Simulation summary

We ran PBE+U on GeMn₄O₇ in P6₃ and found that its volume is 12.1 Å³/atom.

We ran PET-MAD-S 1.6+D3(BJ) (machine-learned potential) on Sb₂Te₃ in R3̄m and found that its bulk modulus is 29 GPa. Experiment gives it a bulk modulus of 36.1 GPa (alpha, rhombohedral, powder, equation of state from earlier experiments).

When Cu₂SSe in P3m1 (+0.75% [0001] uniaxial strain) is calculated with MACE-MPA-0 (machine-learned potential), the energy relative to the unstrained cell is 0.353 meV/atom and the uniaxial stress, positive in tension is 0.804 GPa.

When CsCl-type CsI in Pm3̄m is calculated with AM05, the volume is 49.2 Å³/atom. Experiment gives it a volume of 47.62 Å³/atom (diffraction).

We ran SevenNet-0 (machine-learned potential) on W₃GeV₅ in Fmm2 (remark: without LO-TO splitting) and found that its top optical phonon is 226 cm-1.

When InBN₂ in P3m1 is calculated with PET-MAD-S 1.6 (machine-learned potential), the lowest optical phonon at the zone centre (negative if imaginary) is 185.2 cm⁻¹.

We ran GW (G0W0 from PBE) on MoWSTe₃ in P3m1 and found that its calculated band gap is 0.88 eV.

We ran HSE06 hybrid DFT on an atomically thin sheet of MoCrO₆ (in-plane strain: +1%, biaxial) (remark: doubtful) and found that its electron affinity is 7.38 eV.

When GaScCu₂O₄ in P3̄m1 is calculated with r2SCAN0, the calculated band gap is 3.27 eV.

When TaTi₂LaO₈ in I4̄m2 is calculated with MACE-MPA-0 (machine-learned potential), the shear modulus (Hill average) is 25.18 GPa, the Young's modulus (Hill average) is 72.04 GPa, the elastic constant C11 is 290.1 GPa, the elastic constant C12 is 65.00 GPa, the elastic constant C13 is 124.1 GPa and the elastic constant C33 is 384.3 GPa.

We ran r2SCAN meta-GGA on Na₂GeO₃ in Cmc2₁ (P = 15 GPa) and found that its lattice constant a is 10.72 Å, its lattice constant b is 5.749 Å, its lattice constant c is 4.486 Å, its density is 4.003 g/cm³, its mean distance to the nearest neighbour is 1.859 Å and its shortest distance from Ge to its first shell of neighbours is 1.698 Å. Measurements on Na2GeO3 (Cmc21) find a = 10.85, b = 6.21, c = 4.91 Å (diffraction, on the paper's own axes). Measurements on Na2GeO3 (orthorhombic, Cmc21) at ambient pressure find a density of 3.31 g/cm³.

When Zr₄Si₃Ge in P2/m is calculated with TPSS, the density of states within about 0.2 eV of the Fermi level is 0.417 states/eV per atom.